DFT results

With vdW-DF-cx, we obtain for RbAuS in Cmcm a mean atomic volume of 29 A^3/atom. In experiments on it, the volume is 29.63 Å³/atom (diffraction).

With HSE06 hybrid DFT, we obtain for PbBiO2I in I4mm a mean atomic volume of 23 A^3/atom.

Calculations on double perovskite Cs2AgAsCl6 in Fm-3m with r2SCAN meta-GGA yield a mean atomic volume of 28 A^3/atom.

Calculations on CsNb3O8 in Cmcm with r²SCAN+rVV10 yield a mean atomic volume of 16 A^3/atom.